Calculated properties

Q: What does r2SCAN, of the electrons alone, at long wavelengths give for CdMoTeO6 (space group P-421m)?
A: The birefringence is 0.229 and the refractive index is 2.112.
As measured, CdMoTeO6 (P-421m) has a size of the birefringence of 0.2219 (at 1546.7 nm, optically negative, ordinary less extraordinary index).

Task: estimate the r²SCAN result for In3GaTe4 (space group I-42m).
Answer: volume 32.2 Å³/atom

Task: estimate the DD-r2SCANH with spin-orbit coupling result for Ba3ZnB5O10(PO4) (space group Pmn21).
Answer: theoretical band gap 8.76 eV

Q: What does r²SCAN give for the (102) face of MgHgCd2Se4 (space group I-42m)?
A: The ionization energy is 6.00 eV.

Task: estimate the r2SCAN+rVV10 result for In31MoTe16Se32 (space group Cm) (remark: the magnetic order is undecided).
Answer: net magnetic moment 0.04 μB/atom

Q: What does r²SCAN give for AgZn2GaSe4 (space group I-42m)?
A: The bulk modulus is 62 GPa.

Q: What does r²SCAN give for SrPd2Zn3 (space group Cmcm)?
A: The shear modulus is 26 GPa and the Young's modulus is 70 GPa.

Q: What does BEEF-vdW give for Ti3Pd12Cd (space group P4/mmm)?
A: The volume is 15.8 Å³/atom.

Task: estimate the r²SCAN result for La2ZrS5 (space group Pnma).
Answer: formation energy -2.30 eV/atom

Q: What does HSE06 give for Li2Mg3Si2 (space group R-3m)?
A: The theoretical band gap is 0.00 eV.

Q: What does r²SCAN give for the (210) surface of HfNb2Re (space group Fm-3m)?
A: The work function is 3.89 eV.

Q: What does r²SCAN give for a neutral nitrogen vacancy defect (v_N) in Ti3Zn3N (space group Fd-3m)?
A: The change of the net moment by a vacancy is 0.00 μB.